Computed values

* GaCl2F (Immm): r2SCAN+rVV10 computed band gap 4.19 eV
* silicon monotelluride (C2/m): DFT-HSE06 computed band gap 0.00 eV [measured: SiTe (amorphous): optical gap 1.24 eV (mobility edge to mobility edge transition, pump-probe reflectivity)]
* Cu2ZnGaAlSe5 (P1), start: r²SCAN: GW (G0W0 from r2SCAN) computed band gap 1.38 eV
* Sn5SeS4 (Cmc21): DFT-HSE06 computed band gap 1.60 eV [measured: SnS0.8Se0.2 (alloy, orthorhombic, Pnma): smallest direct gap 1.2 eV (film, UV-Vis transmission)]